First-principles data

BN [Fmm2] by rev-vdW-DF2 → V/N 9.0 Å³/atom [experiment: BN (F-43m): volume 5.91 Å³/atom (diffraction)]
tetragonal scheelite BiVO4 [I41/a] by PET-MAD-S 1.6+D3(BJ) (machine-learned potential) → V/N 12.5 Å³/atom [experiment: BiVO4 (Pbcn): volume 13.51 Å³/atom (diffraction)]
YSc4N5 [C2/m] by MACE-MPA-0 (machine-learned potential) → V/N 12.2 Å³/atom
NaCl-type barium sulfide by SevenNet-l3i5 (machine-learned potential) → V/N 33.7 Å³/atom [experiment: volume 32.58 Å³/atom (diffraction)]
IrCo2Ni [Pmmm, No. 47] by DFT-PBE (remark: not the ground state) → V/N 11.9 Å³/atom
PdAu [P4/nmm] by SevenNet-l3i5 (machine-learned potential) → V/N 16.7 Å³/atom
Mn4Sb3As [P-6m2, No. 187] by DFT-PBE → V/N 19.3 Å³/atom
Cu4I3Br [P-43m] by GFN1-xTB (tight binding) → V/N 28.4 Å³/atom
BaTl2 [P63/mmc] by vdW-DF-C09 → V/N 33.2 Å³/atom
Li2PdO2 [Immm] by DFT-r2SCAN → V/N 10.3 Å³/atom [experiment: volume 10.41 Å³/atom (diffraction)]
W2CO [P3m1] by PET-OMAD-S (machine-learned potential) → V/N 11.8 Å³/atom
Sb4SeS3Te2 [Pm] by PBE+D3(BJ) → V/N 26.4 Å³/atom
Lu2PtNiSb2 [R3m, No. 160] by MACE-MPA-0 (machine-learned potential) → V/N 21.8 Å³/atom
face-centered cubic zinc by PET-OMat-S (machine-learned potential) → V/N 15.2 Å³/atom [experiment: Zn (P63/mmc): volume 15.21 Å³/atom (diffraction)]
Hf2TiS6 [C2/m, No. 12] by PBE+D3(BJ) → V/N 20.4 Å³/atom
Cd4Zn3HgSe8 [Cm, No. 8] by DFT-PBE → V/N 27.4 Å³/atom
SrCaSn2O6 [Fm-3m, No. 225] by revPBE → V/N 13.8 Å³/atom
Mg3Zn2CdS3Se3 [P31m, No. 157] by DFT-PBEsol → V/N 23.4 Å³/atom
SnSiGeC [R3m] by PET-OMAD-S (machine-learned potential) → V/N 18.3 Å³/atom
delafossite CuInO2 [R-3m] by MACE-MPA-0 (machine-learned potential) → V/N 14.4 Å³/atom [experiment: volume 13.60 Å³/atom (diffraction)]
silver carbonate (Ag2CO3) [P63/mmc, No. 194] by DFT-r2SCAN → V/N 13.5 Å³/atom [experiment: Ag2CO3 (P21/m): volume 12.57 Å³/atom (diffraction)]
SrSnP [P4/nmm, No. 129] by DFT-r2SCAN → V/N 28.7 Å³/atom
Sn5Si3 [P-43m, No. 215] by BLYP → V/N 32.2 Å³/atom
GaAlNAs [R3m] by DFT-PBEsol → V/N 16.0 Å³/atom